Tl3VS4 (I-43m): theory against experiment

Lattice constant a
- calculated, RPBE: 7.909 Å
- calculated, optB88-vdW: 7.589 Å
- calculated, r²SCAN+rVV10: 7.503 Å
- calculated, HSE06: 7.639 Å
- calculated, MS2: 7.539 Å
- calculated, r2SCAN: 7.591 Å
- calculated, r²SCAN+D4: 7.541 Å
- calculated, LDA: 7.317 Å
- calculated, revPBE: 7.844 Å
- calculated, PBE0: 7.632 Å
- calculated, PBE: 7.678 Å
- calculated, vdW-DF-cx: 7.463 Å
- calculated, vdW-DF3-opt2: 7.516 Å
- calculated, PBEsol: 7.431 Å
- expt.: 7.51 Å
- expt.: 7.497 Å (cubic)
- expt.: 7.504 Å (diffraction)

Volume
- calculated, PBE0: 27.79 Å³/atom
- calculated, MS2: 26.78 Å³/atom
- calculated, SCAN: 27.06 Å³/atom
- calculated, PBE: 28.29 Å³/atom
- calculated, LDA: 24.31 Å³/atom
- calculated, vdW-DF-cx: 25.97 Å³/atom
- calculated, r²SCAN0: 27.37 Å³/atom
- calculated, revPBE: 30.16 Å³/atom
- calculated, PBEsol: 25.75 Å³/atom
- calculated, HSE06: 27.84 Å³/atom
- calculated, vdW-DF2: 30.54 Å³/atom
- calculated, vdW-DF3-opt2: 26.54 Å³/atom
- calculated, LAK: 29.56 Å³/atom
- calculated, BLYP: 31.28 Å³/atom
- expt.: 26.41 Å³/atom (diffraction)

Density
- calculated, r2SCAN: 6.02 g/cm³
- calculated, PBE: 5.81 g/cm³
- calculated, r²SCAN+rVV10: 6.23 g/cm³
- calculated, PBEsol: 6.415 g/cm³
- expt.: 6.22 g/cm³ (cubic, single crystal, 298 K)
- expt.: 6.24 g/cm³ (cubic)